Computed values

* rock-salt cerium monoxide, -1.5% biaxial strain in the (111) plane: r2SCAN meta-GGA lowest zone-center optical phonon frequency (negative if imaginary) 366.4 cm-1
* ordered CdSe0.75Te0.25 (P3m1), -1.5% uniaxial strain along [0001]: r2SCAN meta-GGA lowest zone-center optical phonon frequency (negative if imaginary) 24.28 cm-1
* lithium cuprate (Immm): DFT (PBEsol) lowest zone-center optical phonon frequency (negative if imaginary) 236.6 cm-1
* ordered Ga0.5Al0.5N (Pmn2_1): DFT (PBEsol) lowest zone-center optical phonon frequency (negative if imaginary) 156.4 cm-1, mean high-frequency relative permittivity 5.130, long-wavelength index of refraction (isotropic average) 2.265 [experimental value: Ga0.5Al0.5N (alloy, P63mc): electronic permittivity 4.4 (film, in the basal plane, infrared ellipsometry)]
* YGaAl2N4 (P-42m): DFT (PBEsol) lowest zone-center optical phonon frequency (negative if imaginary) 169.4 cm-1, mean high-frequency relative permittivity 6.039
* SrBi2TiO6 (R32): PET-OMat-S (machine-learned potential) lowest zone-center optical phonon frequency (negative if imaginary) -255.0 cm-1
* TiTaMoAl9 (Fmm2): MACE-MPA-0 (machine-learned potential) lowest zone-center optical phonon frequency (negative if imaginary) 86.67 cm-1
* cubic perovskite lead titanate: DFT (PBEsol) lowest zone-center optical phonon frequency (negative if imaginary) -149.6 cm-1
* ordered Ge0.75Si0.25 (P3m1): DFT (PBEsol) lowest zone-center optical phonon frequency (negative if imaginary) 52.70 cm-1
* ordered Si0.5Ge0.5 (Cm), at 1 GPa: DFT (PBEsol) lowest zone-center optical phonon frequency (negative if imaginary) 84.60 cm-1
* ordered W0.5Mo0.5OS (P-6m2), at 4 GPa: PBE+D3(BJ) lowest zone-center optical phonon frequency (negative if imaginary) 34.66 cm-1
* AuAgCl2 (R3m): DFT (PBEsol) lowest zone-center optical phonon frequency (negative if imaginary) -70.57 cm-1
* CoIr2Si6 (Immm): PET-OMat-S (machine-learned potential) lowest zone-center optical phonon frequency (negative if imaginary) 90.56 cm-1
* Pb6ZnSe7 (R-3m): GFN1-xTB (tight binding) lowest zone-center optical phonon frequency (negative if imaginary) -25.33 cm-1
* ordered Hg0.25Mg0.75S (P3m1): DFT (PBE) lowest zone-center optical phonon frequency (negative if imaginary) 34.20 cm-1
* anatase TiO2 (I41/amd), at 8 GPa: DFT (PBE) lowest zone-center optical phonon frequency (negative if imaginary) 143.5 cm-1, mean high-frequency relative permittivity 6.680, long-wavelength index of refraction (isotropic average) 2.585, linear birefringence (e-ray index minus o-ray index) -0.125 [experimental value: TiO2 (anatase, I41/amd) at ambient pressure: electronic permittivity 6.25 (at 600 nm), refractive index 2.524 (at 589 nm, mean of principal indices), size of the birefringence 0.073 (at 589 nm, uniaxial negative)]
* zinc-blende indium phosphide (F-43m), -3% uniaxial strain along [110], other dimensions held: PET-OMat-S (machine-learned potential) lowest zone-center optical phonon frequency (negative if imaginary) 292.8 cm-1
* CoCu5 (P4/mmm): MACE-MPA-0 (machine-learned potential) lowest zone-center optical phonon frequency (negative if imaginary) 84.20 cm-1
* ZnO (F-43m), +1.6% uniaxial strain along [111], other dimensions held: DFT (PBE) lowest zone-center optical phonon frequency (negative if imaginary) 348.6 cm-1
* β-Zr2N2S: r2SCAN meta-GGA lowest zone-center optical phonon frequency (negative if imaginary) 70.45 cm-1, mean high-frequency relative permittivity 8.586, long-wavelength index of refraction (isotropic average) 2.930
* niobium monohydride (I4/mmm), +0.75% biaxial strain in the (001) plane: DFT (PBEsol) lowest zone-center optical phonon frequency (negative if imaginary) -324.0 cm-1
* Co4GeSi3 (P21): PET-OMat-S (machine-learned potential) lowest zone-center optical phonon frequency (negative if imaginary) 136.7 cm-1
* LaCuO2 (P3m1): SevenNet-0 (machine-learned potential) (remark: doubtful) lowest zone-center optical phonon frequency (negative if imaginary) -183.2 cm-1
* SnSi3C4 (Cm): PET-MAD-S 1.6 (machine-learned potential) lowest zone-center optical phonon frequency (negative if imaginary) 166.0 cm-1
* Hf3Si3N8 (Pm): PET-OMat-S (machine-learned potential) lowest zone-center optical phonon frequency (negative if imaginary) -123.5 cm-1
* HfSSe, two-dimensional structure: DFT (PBE) lowest zone-center optical phonon frequency (negative if imaginary) 102.2 cm-1
* GaAl6PAs6 (Cm): GFN1-xTB (tight binding) lowest zone-center optical phonon frequency (negative if imaginary) 51.87 cm-1
* ordered BaZr0.5Ti0.5O3 (Amm2): r2SCAN+rVV10 lowest zone-center optical phonon frequency (negative if imaginary) 95.12 cm-1
* GeSb2Se4 (I-4m2): PET-OMat-S (machine-learned potential) lowest zone-center optical phonon frequency (negative if imaginary) -131.9 cm-1
* Ga2AlAs3 (P3m1), -1.5% biaxial strain in the (0001) plane: PET-OMAD-S+D3(BJ) (machine-learned potential) lowest zone-center optical phonon frequency (negative if imaginary) 48.29 cm-1
* t-tellurium, -0.75% biaxial strain in the (0001) plane: PBEsol+D3 lowest zone-center optical phonon frequency (negative if imaginary) 81.03 cm-1
* ordered Al0.5Ga0.5As (P3m1): DFT (PBE) lowest zone-center optical phonon frequency (negative if imaginary) 51.35 cm-1